Computed values

Br6 Mn1 Ni1 Tl2 [P2_1/c] | r2SCAN+U+rVV10 | volume per atom: 27.4 Å^3/atom
TlTaSe3 [P63mc] | HSEsol | volume per atom: 26.6 Å^3/atom
Cd1 Mg1 N6 Re3 [R3] | r²SCAN | volume per atom: 11.2 Å^3/atom
Ag1 F3 Rb1 [I4/mcm] | r²SCAN | volume per atom: 16.5 Å^3/atom; vs lab value: volume = 16.94 Å³/atom (diffraction)
FeGaAs2O8 [P2/m] | r2SCAN+U | volume per atom: 9.7 Å^3/atom
Be2 Mg1 Se3 [Cmc2_1] | r2SCAN+rVV10 | volume per atom: 19.8 Å^3/atom
sodium peroxydisulfate (Na2S2O8) [P-1] | r²SCAN | volume per atom: 12.8 Å^3/atom; vs lab value: volume = 12.66 Å³/atom (150 K, diffraction)
CaPdCl4 [P-421m] | r2SCAN+rVV10 | volume per atom: 25.5 Å^3/atom